Simulation summary

When BaRu2Ga5 (Immm) is calculated with r²SCAN, the average volume per atom is 21.0 Å^3/atom.
We ran PBEsol on Zr4ZnC2Bi (P-6m2, No. 187) (+2% biaxial strain in the (10-10) plane) and found that its average volume per atom is 17.8 Å^3/atom.
We ran r²SCAN on Sr4Te3 (R-3m, No. 166) and found that its average volume per atom is 41.5 Å^3/atom.
When Al2Cu3AgNi2 (R3m, No. 160) is calculated with SG4, the average volume per atom is 12.4 Å^3/atom.
We ran PBEsol on Sn2Cu2AgNi3 (R3m, No. 160) and found that its average volume per atom is 13.8 Å^3/atom.
When NbTaO4 (Pmn21, No. 31) (at 10 GPa) is calculated with MACE-MPA-0 (machine-learned potential), the average volume per atom is 11.6 Å^3/atom.
We ran r2SCAN+D3(BJ) on ZrSSe (Cm) and found that its average volume per atom is 24.0 Å^3/atom.
We ran PET-MAD-S 1.6+D3(BJ) (machine-learned potential) on AsS3F (Pc, No. 7) and found that its average volume per atom is 23.8 Å^3/atom.
When C6H12N3OP (R3m, No. 160) is calculated with HSE06+D3, the average volume per atom is 7.9 Å^3/atom. When it is measured, the volume is 7.89 Å³/atom (diffraction).
We ran CHGNet 0.3.0 (machine-learned potential) on Ni10Mg2As3P (C2, No. 5) (+3% biaxial strain in the (010) plane) and found that its average volume per atom is 13.3 Å^3/atom.
We ran PBEsol on strontium hafnate (SrHfO3) (Cmcm, No. 63) (+2% uniaxial strain along [100]) and found that its average volume per atom is 20.9 Å^3/atom.
We ran PBEsol on Pd5PbP (P4/mmm) and found that its average volume per atom is 15.7 Å^3/atom.
When LaCsSTe (R3m, No. 160) (-3.6% biaxial strain in the (0001) plane) is calculated with PBEsol, the average volume per atom is 34.5 Å^3/atom.
When NiPt6Fe (P4/mmm, No. 123) (+1.5% biaxial strain in the (001) plane) is calculated with EAM (force field), the average volume per atom is 14.0 Å^3/atom.
We ran HSE06 on CsKLaBiTe4 (P2/m) and found that its average volume per atom is 40.8 Å^3/atom.
When Ni3Sb2 (Ibam, No. 72) (+2% biaxial strain in the (001) plane) is calculated with HSE06, the average volume per atom is 15.9 Å^3/atom.